DFT results

DFT (PBE) gives ordered Sn₀.₃₇₅Ge₀.₀₆₂₅Si₀.₅₆₂₅ [#160] (ε_[112̄0] = -1%, uniaxial) a c of 82.50 Å, a mass per unit volume of 4.150 g/cm3, a ⟨dNN⟩ of 2.473 Å, a smallest first-neighbour distance of silicon of 2.360 Å, a longest Si–X distance (X = first-shell neighbor) of 2.586 Å and an avg. transverse strain εT of 0.226 %. DFT (PBEsol) gives FeSb [#194] (AFM, alternating (0001) planes) (remark: doubtful) a c of 4.929 Å. In experiments on FeSb (hexagonal, P63/mmc), c = 5.13 Å (X-ray diffraction). DFT (PBEsol) predicts that Rh₃Te₈ [#148] (ε_[11̄00] = -1.5%, uniaxial) has a c of 10.95 Å, a mass per unit volume of 8.492 g/cm3, a ⟨dNN⟩ of 2.634 Å, a smallest first-neighbour distance of tellurium of 2.632 Å, a longest Te–X distance (X = first-shell neighbor) of 2.891 Å and an avg. transverse strain εT of 0.404 %. PBE+D3(BJ) gives InGa3Se3S [P3m1] (-0.8% biaxial strain in the (0001) plane) (remark: doubtful) a c of 15.96 Å. DFT (PBEsol) predicts that NaGa₄ [#139] (-2.4% biaxial strain parallel to (001)) (remark: doubtful) has a c of 11.37 Å, a ⟨dNN⟩ of 2.667 Å and a longest Na–X distance (X = first-shell neighbor) of 3.505 Å. In experiments on unstrained NaGa4 (I4/mmm), a = 4.23, c = 11.272 Å (diffraction). DFT (r2SCAN) predicts that TaTi₂C₂Si [#187] (ε_[112̄0] = -0.8%, uniaxial) has a c of 17.70 Å, a mass per unit volume of 7.439 g/cm3, a ⟨dNN⟩ of 2.229 Å, a smallest first-neighbour distance of silicon of 2.658 Å, a longest Si–X distance (X = first-shell neighbor) of 2.693 Å and an avg. transverse strain εT of 0.214 %. DFT (PBEsol) gives Fe₂CoPd₅ [#123] (+1.5% biaxial strain parallel to (100)) a c of 3.812 Å, a mass per unit volume of 10.63 g/cm3, a ⟨dNN⟩ of 2.632 Å, a smallest first-neighbour distance of cobalt of 2.649 Å, a longest Co–X distance (X = first-shell neighbor) of 2.718 Å and a lattice strain Δd/d0 of the (100) planes of -1.067 %. DFT (PBEsol) gives ZrTi5 [P-6m2] (+2% uniaxial strain along [11-20]) a c of 14.05 Å, a mass per unit volume of 5.147 g/cm3, a ⟨dNN⟩ of 2.827 Å, a smallest first-neighbour distance of titanium of 2.798 Å, a longest Ti–X distance (X = first-shell neighbor) of 3.080 Å and an avg. transverse strain εT of -0.672 %. DFT (PBEsol) gives perovskite SrTaNO₂ [#140] (+1.5% biaxial strain parallel to (100)) a c of 8.324 Å, a mass per unit volume of 7.979 g/cm3, a ⟨dNN⟩ of 2.151 Å, a smallest first-neighbour distance of oxygen of 2.019 Å, a longest O–X distance (X = first-shell neighbor) of 2.028 Å and a lattice strain Δd/d0 of the (100) planes of -0.983 %. When unstrained SrTaNO2 (tetragonal perovskite, I4/mcm) is measured, a = 5.702, c = 8.054 Å. DFT (LDA) gives ordered Ti₀.₅Zr₀.₅N [#187] (+2% biaxial strain parallel to (101̄0)) a c of 5.331 Å, a mass per unit volume of 6.502 g/cm3, a ⟨dNN⟩ of 2.156 Å, a smallest first-neighbour distance of titanium of 2.132 Å, a longest Ti–X distance (X = first-shell neighbor) of 2.177 Å and a lattice strain Δd/d0 of the (101̄0) planes of -1.107 %. DFT (PBE) predicts that BiMnO₃ [#160] (-3% biaxial strain parallel to (112̄0)) has a c of 6.928 Å, a mass per unit volume of 8.293 g/cm3, a ⟨dNN⟩ of 2.007 Å, a smallest first-neighbour distance of oxygen of 1.923 Å, a longest O–X distance (X = first-shell neighbor) of 2.259 Å and a lattice strain Δd/d0 of the (112̄0) planes of 2.309 %. When unstrained BiMnO3 (perovskite) is measured, the density is 8.43 g/cm³ (from unit-cell volume). DFT (PBEsol) gives AgCu₂Au [#156] (+1.2% biaxial strain parallel to (101̄0)) a c of 8.831 Å, a mass per unit volume of 12.37 g/cm3, a ⟨dNN⟩ of 2.601 Å, a smallest first-neighbour distance of silver of 2.708 Å and a longest Ag–X distance (X = first-shell neighbor) of 2.974 Å. PBE+D3(BJ) predicts that TaSbF [#156] (remark: doubtful) has a c of 6.846 Å. PBE+D3(BJ) gives AlBiO3 [R-3] (remark: doubtful: the cell may not be fully relaxed) a c of 19.31 Å and a mass per unit volume of 6.689 g/cm3. Experimentally, AlBiO3 (perovskite, R3c) has a density of 8.201 g/cm³ (from unit-cell volume). DFT (PBEsol) predicts that Pb₃Sn₂S₂Se₃ [#160] (-1.5% biaxial strain parallel to (001)) has a c of 52.40 Å, a mass per unit volume of 7.392 g/cm3, a ⟨dNN⟩ of 2.947 Å, a smallest first-neighbour distance of sulfur of 2.870 Å, a longest S–X distance (X = first-shell neighbor) of 2.960 Å and a lattice strain Δd/d0 of the (001) planes of 1.596 %. PBE+D3(BJ) predicts that In2SbBi [P4mm] (+2.25% uniaxial strain along [100]) has a c of 4.757 Å, a mass per unit volume of 8.161 g/cm3, a ⟨dNN⟩ of 3.055 Å, a smallest first-neighbour distance of antimony of 3.037 Å, a longest Sb–X distance (X = first-shell neighbor) of 3.052 Å and an avg. transverse strain εT of -0.862 %. DFT (PBEsol) predicts that Fe₂Co₂Ni [#160] (ε_[112̄0] = -1.5%, uniaxial) has a c of 30.55 Å, a mass per unit volume of 8.985 g/cm3, a ⟨dNN⟩ of 2.423 Å, a smallest first-neighbour distance of nickel of 2.428 Å, a longest Ni–X distance (X = first-shell neighbor) of 2.479 Å and an avg. transverse strain εT of 0.510 %. DFT (PBEsol) predicts that CeLaSb2Te2 [P4mm] (-1% uniaxial strain along [100]) has a c of 9.270 Å, a mass per unit volume of 7.439 g/cm3, a ⟨dNN⟩ of 3.144 Å, a smallest first-neighbour distance of cerium of 3.169 Å, a longest Ce–X distance (X = first-shell neighbor) of 3.308 Å and an avg. transverse strain εT of 0.328 %. DFT (PBEsol) predicts that ordered Sc₀.₅Al₀.₅N [#123] (-2.4% biaxial strain parallel to (100)) has a c of 4.211 Å, a mass per unit volume of 4.332 g/cm3, a ⟨dNN⟩ of 2.106 Å, a smallest first-neighbour distance of aluminum of 2.106 Å, a longest Al–X distance (X = first-shell neighbor) of 2.134 Å and a lattice strain Δd/d0 of the (100) planes of 1.085 %. rVV10 gives WMo3O12 [Pm] (-1.2% biaxial strain in the (001) plane) (remark: doubtful) a c of 14.43 Å and a lattice strain Δd/d0 of the (001) planes of 1.949 %. DFT (PBEsol) predicts that Ti₃Nb₂Al₃ [#193] (-1.5% biaxial strain parallel to (101̄0)) has a c of 5.088 Å, a mass per unit volume of 5.100 g/cm3, a ⟨dNN⟩ of 2.633 Å, a smallest first-neighbour distance of titanium of 2.651 Å, a longest Ti–X distance (X = first-shell neighbor) of 3.340 Å and a lattice strain Δd/d0 of the (101̄0) planes of 1.593 %. DFT (PBEsol) gives SnBi [#119] (+1.2% biaxial strain parallel to (100)) a c of 3.275 Å, a mass per unit volume of 9.066 g/cm3, a ⟨dNN⟩ of 3.134 Å, a smallest first-neighbour distance of bismuth of 3.134 Å, a longest Bi–X distance (X = first-shell neighbor) of 3.275 Å and a lattice strain Δd/d0 of the (100) planes of -2.228 %. DFT (PBEsol) gives GaVC₂ [#156] (+1.2% biaxial strain parallel to (0001)) (remark: doubtful) a c of 9.302 Å and a smallest first-neighbour distance of gallium of 2.006 Å. DFT (PBEsol) predicts that ordered AlAs₀.₇₅Sb₀.₂₅ [#160] (+2.4% biaxial strain parallel to (101̄0)) has a c of 41.16 Å, a mass per unit volume of 3.747 g/cm3, a ⟨dNN⟩ of 2.510 Å, a smallest first-neighbour distance of antimony of 2.597 Å, a longest Sb–X distance (X = first-shell neighbor) of 2.697 Å and a lattice strain Δd/d0 of the (101̄0) planes of -1.537 %. DFT (PBE) predicts that KLiHI [P4mm] (-1.5% biaxial strain in the (100) plane) has a c of 6.867 Å, a mass per unit volume of 2.626 g/cm3, a ⟨dNN⟩ of 2.389 Å, a smallest first-neighbour distance of potassium of 2.902 Å, a longest K–X distance (X = first-shell neighbor) of 2.902 Å and a lattice strain Δd/d0 of the (100) planes of 0.275 %. DFT (PBEsol) predicts that TaP [I41md] (-3% uniaxial strain along [100]) has a c of 11.40 Å, a mass per unit volume of 11.46 g/cm3, a ⟨dNN⟩ of 2.505 Å, a smallest first-neighbour distance of tantalum of 2.499 Å, a longest Ta–X distance (X = first-shell neighbor) of 2.519 Å and an avg. transverse strain εT of 1.060 %. Experimentally, unstrained TaP (body-centred tetragonal, non-centrosymmetric, I41md) has a = 3.32, c = 11.34 Å (single crystal, 300 K, x-ray diffraction). Experimentally, unstrained TaP (tetragonal, I41md) has a density of 11.15 g/cm³ (theoretical density). DFT (PBEsol) gives delta′-Ti2N [I41/amd] (-1% biaxial strain in the (100) plane) a c of 8.693 Å, a mass per unit volume of 4.980 g/cm3, a ⟨dNN⟩ of 2.024 Å, a smallest first-neighbour distance of nitrogen of 2.024 Å, a longest N–X distance (X = first-shell neighbor) of 2.073 Å and a lattice strain Δd/d0 of the (100) planes of 0.568 %. Experiment gives unstrained Ti2N (P42/mnm) a density of 4.913 g/cm³ (X-ray density). Experiment gives unstrained Ti2N (α, tetragonal, I41/amd) a = 4.14, c = 8.805 Å. DFT (PBEsol) gives CuAlGeSe₄ [#82] (+1% biaxial strain parallel to (100)) a c of 10.76 Å, a mass per unit volume of 4.953 g/cm3, a ⟨dNN⟩ of 2.407 Å, a smallest first-neighbour distance of germanium of 2.402 Å, a longest Ge–X distance (X = first-shell neighbor) of 2.405 Å and a lattice strain Δd/d0 of the (100) planes of -0.994 %. Experiment gives unstrained CuAlGeSe4 (I-4) a = 5.565, c = 10.682 Å (295 K, powder X-ray diffraction). Experiment gives unstrained CuAlGeSe4 (tetragonal) a density of 4.76 g/cm³ (X-ray density). DFT (PBEsol) predicts that TiNiSi2 [P4/mmm] (+1.5% biaxial strain in the (010) plane) has a c of 3.547 Å, a mass per unit volume of 5.378 g/cm3, a ⟨dNN⟩ of 2.559 Å, a smallest first-neighbour distance of nickel of 2.559 Å and a longest Ni–X distance (X = first-shell neighbor) of 2.662 Å. DFT (PBEsol) predicts that ordered Mg₀.₅Zn₀.₅S₀.₇₅Se₀.₂₅ [#156] (+0.8% biaxial strain parallel to (101̄0)) has a c of 13.06 Å, a mass per unit volume of 3.384 g/cm3, a ⟨dNN⟩ of 2.383 Å, a smallest first-neighbour distance of zinc of 2.328 Å, a longest Zn–X distance (X = first-shell neighbor) of 2.381 Å and a lattice strain Δd/d0 of the (101̄0) planes of -0.778 %. DFT (r2SCAN) gives hexagonal WSi₂ (+0.75% biaxial strain parallel to (101̄0)) a c of 6.661 Å, a mass per unit volume of 9.836 g/cm3, a ⟨dNN⟩ of 2.578 Å, a smallest first-neighbour distance of tungsten of 2.588 Å, a longest W–X distance (X = first-shell neighbor) of 2.683 Å and a lattice strain Δd/d0 of the (101̄0) planes of -0.361 %. As measured, unstrained WSi2 (CrSi2 type (C40), P6222) has a density of 10.12 g/cm³ (X-ray density). As measured, unstrained WSi2 (CrSi2 type, hexagonal, P6222) has a = 4.614, c = 6.414 Å (300 K). r²SCAN+D3(BJ) gives HfSeS [#156] (remark: doubtful) a c of 12.20 Å.